[r2SCAN meta-GGA] GeHfO4 in P321, #150: electron effective mass m* = 0.62 mₑ
[DFT (PBEsol)] Rh5B4 in P63/mmc, -1.5% uniaxial strain along [11-20] (remark: doubtful): D(E) averaged from about 0.4 eV below to about 0.4 eV above EF = 0.326 states/eV per atom
[DFT (PBEsol)] HfCo4Al8 in I4/mmm, #139, (110) in-plane biaxial strain of +3%: V/N = 14 Å³ per atom
[DFT (PBE)] GeTi2O6 in C2: V/N = 18 Å³ per atom
[r2SCAN meta-GGA] AgCu2Al in F-43m, #216: D(E) averaged from about 0.2 eV below to about 0.2 eV above EF = 0.254 states/eV per atom, average Fermi velocity = 12.93 10⁵ m/s
[Stillinger-Weber (force field)] Cd6Se5Te in P3m1: GH = 28.13 GPa, Young's modulus E in the Hill approximation = 71.21 GPa, c11 = 88.37 GPa, c12 = 32.55 GPa, c13 = 29.59 GPa, c33 = 95.91 GPa
[GFN1-xTB (tight binding)] SiGe in R3m, #160, (0001) in-plane biaxial strain of +0.5% (remark: without LO-TO splitting): maximum zone-center phonon frequency (no LO-TO splitting) = 403 cm^-1 [experiment: Si0.5Ge0.5 (diamond-type random alloy, Fd-3m): highest zone-centre phonon = 490 cm⁻¹ (film, 300 K, Raman scattering)]
[revPBE] TaVN2 in Imm2, #44 (remark: doubtful): D(E) averaged from about 0.2 eV below to about 0.2 eV above EF = 0.091 states/eV per atom
[DFT (PBE)] Co3Fe in Pm-3m, #221: D(E) averaged from about 0.2 eV below to about 0.2 eV above EF = 1.007 states/eV per atom, average Fermi velocity = 3.429 10⁵ m/s, spin polarization near the Fermi level = -62.64 %, largest local magnetic moment (spin contribution) = 2.552 μ_B
[DFT (PBE)] PbMg3S4 in R3m, #160, external pressure of 3 GPa (remark: doubtful): hole effective mass (harmonic mean over directions) = 2.026 mₑ
[rSCAN] tetragonal NbRu: D(E) averaged from about 0.2 eV below to about 0.2 eV above EF = 1.117 states/eV per atom, average Fermi velocity = 4.808 10⁵ m/s
[GW (G₀W₀@PBE)] GeC7 in P-43m, #215, (001) in-plane biaxial strain of +1%: calculated band gap = 3.2 eV
[WC] InGaSbAs in Pmm2, #25 (remark: doubtful: it includes the strain energy of another functional's geometry): ΔHf = -0.1 eV/atom
[DFT (PBEsol)] GeSi3O8 in P3, #143, external pressure of 6 GPa: calculated band gap = 4.9 eV
[DFT (PBE)] eldfellite (NaFeS2O8) (remark: doubtful: it includes the strain energy of another functional's geometry): ΔHf = -1.4 eV/atom
[DFT (PBE)] SrCaAl4Si4 in P2/m, -3% biaxial strain in the (001) plane: strain energy per atom = 20.16 meV per atom, avg. in-plane stress (+ = tension) = -5.186 GPa
[DFT-LDA] Ge3Si5 in Amm2, #38, uniaxial [010] strain of -2.4%, laterally clamped (remark: without LO-TO splitting): maximum zone-center phonon frequency (no LO-TO splitting) = 491 cm^-1
[revTPSS] PbSrTi2O6 in P4/mmm, #123, external pressure of 10 GPa (remark: doubtful): electron effective mass m* = 0.59 mₑ
[DFT (PBE)] TlO4Cl in F-43m, #216, +2.25% biaxial strain parallel to (110), zero out-of-plane strain: electron effective mass m* = 0.80 mₑ
[DFT-LDA] Co2NiCu2Al5 in P4mm, #99: D(E) averaged from about 0.2 eV below to about 0.2 eV above EF = 0.428 states/eV per atom, largest local magnetic moment (spin contribution) = 0.242 μ_B
[DFT-LDA] SnPbSi6 in R3m, #160, same cell size and shape as SnGeSi6: bulk modulus B = 102 GPa
[PBE+U] Na2MnP2O7 in Imma, #74: V/N = 16 Å³ per atom
[HSE06 hybrid DFT] BaSnO2, 2D sheet (remark: doubtful): E_vac − E_CBM = 3.0 eV
[DFT (PBE)] cubic SrVO3 in Pm-3m, #221, (110)-layered antiferromagnetic order: D(E) averaged from about 0.4 eV below to about 0.4 eV above EF = 0.341 states/eV per atom